r2SCAN run on SrLa2PbO6 (R-3, No. 148) finished: atomic volume = 16.7 Å^3/atom
r2SCAN run on Co3Ni2Cu2 (C2/m) finished: atomic volume = 10.9 Å^3/atom
optB88-vdW run on TaWN2 (P-6m2, No. 187) finished: atomic volume = 10.7 Å^3/atom
LDA run on 1T-TiSe2, uniaxially strained by -0.75% along [11-20] finished: atomic volume = 20.2 Å^3/atom; vs experimental value: unstrained TiSe2 (P-3m1): volume = 21.60 Å³/atom (diffraction)